Within revPBE, hexagonal CuSe is found to have a DOS within ~0.4 eV of EF of 0.413 states/eV per atom. AuCuSn2 (P3m1) ([0001] axis strained uniaxially by -1%) was studied in LDA, where its DOS within ~0.4 eV of EF equals 0.319 states/eV per atom and its uniaxial normal stress (compression negative) equals -1.717 GPa. MgMn4S6 (R-3) (-3.6% biaxial strain in the (0001) plane) was studied in PBEsol, where its DOS within ~0.4 eV of EF equals 0.593 states/eV per atom, its near-EF spin polarization equals 0.31 %, its maximum spin magnetic moment on a single atom equals 2.683 Bohr magnetons, its energy difference ΔE with respect to the unstrained lattice equals 14.74 meV per atom and its average in-plane normal stress (+ tensile, − compressive) equals -4.423 GPa. Within PBE, Zr3Ta3Mo2Si4 (Amm2) (+1.2% shear strain between [100] and [001]) is found to have a DOS within ~0.4 eV of EF of 0.650 states/eV per atom. Within r2SCAN+rVV10, HfTi3Si8 (Amm2) is found to have a DOS within ~0.4 eV of EF of 0.250 states/eV per atom. Within PBE, TiTaSi2 (Pm) (pressure: 5 GPa) is found to have a DOS within ~0.4 eV of EF of 0.527 states/eV per atom. Within PBEsol, CoAl (P63/mmc) (opposite spins on successive (11-20) layers) is found to have a DOS within ~0.4 eV of EF of 0.992 states/eV per atom, a maximum spin magnetic moment on a single atom of 0.000 Bohr magnetons and an energy relative to the ferromagnetically initialized state of 7.00 meV per Co atom. WTiV2O8 (P2/m) (pressure: 2 GPa) was studied in PBE, where its DOS within ~0.4 eV of EF equals 0.462 states/eV per atom, its near-EF spin polarization equals 77.70 % and its maximum spin magnetic moment on a single atom equals 1.381 Bohr magnetons. Within LDA (VWN), CdSn2Se2Te (C2) is found to have a DOS within ~0.4 eV of EF of 0.161 states/eV per atom. LaVO3 (Pnma) was studied in LDA, where its DOS within ~0.4 eV of EF equals 0.549 states/eV per atom, its near-EF spin polarization equals 78.52 % and its maximum spin magnetic moment on a single atom equals 1.401 Bohr magnetons. Experiment gives it an ordered moment of 1.3 μB (for V, roughly, by neutron scattering). ScB5As6 (Amm2) was studied in LDA, where its DOS within ~0.4 eV of EF equals 0.363 states/eV per atom. Fe3Ni3Se8 (C2/m) (-3% equibiaxial strain in (001)) was studied in optB88-vdW, where its DOS within ~0.4 eV of EF equals 0.768 states/eV per atom, its near-EF spin polarization equals -15.59 % and its maximum spin magnetic moment on a single atom equals 0.796 Bohr magnetons. Pd4Ni3 (R-3m) (without spin polarization) was studied in PW91 (remark: doubtful), where its DOS within ~0.4 eV of EF equals 1.889 states/eV per atom. Co7Si4 (P-6m2) was studied in PBE, where its DOS within ~0.4 eV of EF equals 1.026 states/eV per atom, its near-EF spin polarization equals -20.30 % and its maximum spin magnetic moment on a single atom equals 0.874 Bohr magnetons. Nb3WO8 (Immm) (pressure: 5 GPa) was studied in PBEsol, where its DOS within ~0.4 eV of EF equals 0.447 states/eV per atom. NaLiTi4O8 (F-43m) was studied in PBE, where its DOS within ~0.4 eV of EF equals 0.352 states/eV per atom. Mn5S8 (C2/m) was studied in PBEsol, where its DOS within ~0.4 eV of EF equals 0.658 states/eV per atom and its near-EF spin polarization equals 1.87 %. WV3Se7Te (P3m1) was studied in vdW-DF2, where its DOS within ~0.4 eV of EF equals 0.326 states/eV per atom, its near-EF spin polarization equals -27.19 % and its maximum spin magnetic moment on a single atom equals 1.075 Bohr magnetons. Within TPSS, TiNb (Cmmm) is found to have a DOS within ~0.4 eV of EF of 1.592 states/eV per atom. NbSTe (P-6m2) (P-6m2-type order, 5% pairs of dissimilar atoms) was studied in LDA (remark: doubtful), where its DOS within ~0.4 eV of EF equals 0.773 states/eV per atom. Mo3VS7Se (Cm) (at 2 GPa) was studied in LDA (remark: doubtful), where its DOS within ~0.4 eV of EF equals 0.252 states/eV per atom. MgMn6Sn6 (P6/mmm) was studied in RPBE, where its DOS within ~0.4 eV of EF equals 0.600 states/eV per atom, its near-EF spin polarization equals -23.19 % and its maximum spin magnetic moment on a single atom equals 2.533 Bohr magnetons. Measurements on MgMn6Sn6 (P6/mmm) find an ordered moment of 2.29 μB (single crystal, for Mn, 5 K, single-crystal neutron diffraction). Within LDA, WTiMo2Te8 (P3m1) is found to have a DOS within ~0.4 eV of EF of 0.311 states/eV per atom. Within r2SCAN+rVV10, BAl3C3 (P63/mmc) is found to have a DOS within ~0.4 eV of EF of 0.040 states/eV per atom. ZrMoN2 (P-3m1) (P-3m1-type order, 25% pairs of dissimilar atoms) was studied in PBEsol, where its DOS within ~0.4 eV of EF equals 0.356 states/eV per atom. Within revPBE, V3CrO8 (Cmmm) (+1% equibiaxial strain in (001)) is found to have a DOS within ~0.4 eV of EF of 0.408 states/eV per atom, a near-EF spin polarization of 82.29 % and a maximum spin magnetic moment on a single atom of 2.426 Bohr magnetons. Within r²SCAN, W3MoSi8 (P2/m) (+3% biaxial strain in the (010) plane, other dimensions held) is found to have a DOS within ~0.4 eV of EF of 0.119 states/eV per atom, an energy difference ΔE with respect to the unstrained lattice of 42.51 meV per atom and an average in-plane normal stress (+ tensile, − compressive) of 15.65 GPa. Within PBE, orthorhombic ZrRuP ([001] axis strained uniaxially by -1%) is found to have a DOS within ~0.4 eV of EF of 0.540 states/eV per atom. Si7Ge3Sn4 (Imm2) (uniaxial [010] strain of +1.5%, laterally clamped) was studied in PBEsol, where its DOS within ~0.4 eV of EF equals 0.109 states/eV per atom, its energy difference ΔE with respect to the unstrained lattice equals 1.885 meV per atom and its uniaxial normal stress (compression negative) equals 1.689 GPa. Mo2C (Pbcn) was studied in r2SCAN+SOC, where its DOS within ~0.4 eV of EF equals 0.545 states/eV per atom. Within GFN1-xTB (tight binding), LiTi8O13 (R-3) (pressure: 4 GPa) is found to have a DOS within ~0.4 eV of EF of 0.955 states/eV per atom. Within PBEsol, Hf2Zr3Ti3Si8 (Pmm2) (at 9 GPa) is found to have a DOS within ~0.4 eV of EF of 0.517 states/eV per atom.